DFT results

* Nb6Sn2As (niobium tin arsenide) (space group P-62m, hexagonal): PET-MAD-S 1.6 (machine-learned potential) bulk modulus K 143 GPa
* CaC2 (calcium carbide) (space group I4/mmm, tetragonal), -3.6% (110) biaxial strain: PBEsol (remark: doubtful) conduction-band effective mass 0.39 m0
* intermetallic YScSn6 (space group P4/mmm, tetragonal): PET-MAD-S 1.6 (machine-learned potential) enthalpy of formation -0.31 eV atom⁻¹
* SnTe2 (space group Fd-3m): rSCAN density of states within about 0.4 eV of the Fermi energy 0.580 states/eV per atom
* Y6WS12 (yttrium tungsten sulfide) (space group R-3, rhombohedral): TASK direction-averaged hole mass mh (harmonic mean) 0.705 m0
* Y6Rh2Al5SnGe4 (space group Amm2, orthorhombic): HSE06 V/N 19.9 Å³ per atom
* Rb2K2CdP2 (space group R-3m): BEEF-vdW second-order elastic constant C13 6.03 GPa, second-order elastic constant C33 35.94 GPa, second-order elastic constant C44 5.45 GPa, Hill-averaged Poisson ratio 0.283, longitudinal sound velocity vl (polycrystalline) 3.117 km s⁻¹, S-wave velocity of the polycrystalline material 1.714 km s⁻¹
* In3PAs2 (space group Imm2, orthorhombic), +0.8% (001) biaxial strain: LDA computed energy band gap 0.00 eV [experiment: unstrained In3PAs2 (alloy, F-43m): band gap = 0.7 eV (0 K, transmission edge and photoluminescence)]
* MgMnF6 (space group Fm-3m), spins parallel: PBEsol+U largest atomic spin magnetic moment 2.873 Bohr magnetons
* Cs2NaTa3O9 (cesium sodium tantalum oxide) (space group P-3m1, trigonal): r²SCAN conduction-band effective mass 0.41 m0
* Ti2Rh4Ni2B (space group I4/mmm), +2% uniaxial strain along [110], other dimensions held: MACE-MPA-0 (machine-learned potential) strain energy Es 5.577 meV/atom, uniaxial tensile stress (negative in compression) 6.708 GPa
* Cr5Si (chromium silicide) (space group Cmmm, orthorhombic): PBEsol V/N 11.2 Å³ per atom
* Mo2Ta2S5Te3 (space group P3m1, trigonal): rSCAN (remark: doubtful) density of states within about 0.4 eV of the Fermi energy 0.330 states/eV per atom, spin polarisation in the vicinity of the Fermi level -15.69 %
* HfZrI4Cl2 (space group C2, monoclinic), +2% equibiaxial strain in (001), other strain components zero: HSE06+D3(BJ) computed minimum direct band gap 0.747 eV
* Ti2CoSb (titanium cobalt antimonide) (space group P2_1/m, monoclinic): r²SCAN density of states within about 0.2 eV of the Fermi energy 0.693 states/eV per atom, G_Hill 59.90 GPa, Young's modulus E in the Hill approximation 154.9 GPa, Hill-averaged Poisson ratio 0.293, longitudinal sound velocity vl (polycrystalline) 5.502 km s⁻¹, S-wave velocity of the polycrystalline material 2.975 km s⁻¹
* PtTl2F6 (platinum thallium fluoride) (space group P-3m1, trigonal), ε = +3% along [1-100], all other strain components zero: r²SCAN median energy of optical transitions 7.177 eV, strain energy Es 1.316 meV/atom, uniaxial tensile stress (negative in compression) 1.457 GPa
* intermetallic Nb16AgAu (space group C2/m, monoclinic): PBEsol V/N 17.5 Å³ per atom
* TiSn2NbSe8 (titanium tin niobium selenide) (space group P3m1, trigonal): OFR2 density of states within about 0.4 eV of the Fermi energy 0.305 states/eV per atom
* Rh2RuAl4 (space group R3m), +2% biaxial strain in the (0001) plane, other dimensions held: HSE06 (remark: doubtful: the average over energy may be far from the value at the Fermi level itself, and can even change the other way) density of states within about 0.2 eV of the Fermi energy 0.560 states/eV per atom
* Hf2MoSe4Te2 (space group P-6m2): HSE06 density of states within about 0.2 eV of the Fermi energy 0.153 states/eV per atom
* LaRhPtSi2 (lanthanum rhodium platinum silicide) (space group P4/nmm, tetragonal): r²SCAN second-order elastic constant C33 218.3 GPa, second-order elastic constant C44 86.55 GPa, Hill-averaged Poisson ratio 0.288, longitudinal sound velocity vl (polycrystalline) 5.264 km s⁻¹, S-wave velocity of the polycrystalline material 2.870 km s⁻¹, elastic Debye temperature θD 364.4 K
* NaMg4PAs2 (space group P4/mmm, tetragonal): MACE-MPA-0 (machine-learned potential) (remark: doubtful: the cell is unstable against strain in DFT) second-order elastic constant C11 75.02 GPa, second-order elastic constant C12 17.02 GPa, second-order elastic constant C13 19.87 GPa, second-order elastic constant C33 78.46 GPa, second-order elastic constant C44 -7.86 GPa
* intermetallic TaZrCo4Mo2 (space group P-4m2, tetragonal): r²SCAN V/N 13.6 Å³ per atom
* InSiTe3 (space group C2/m): LDA V/N 30.0 Å³ per atom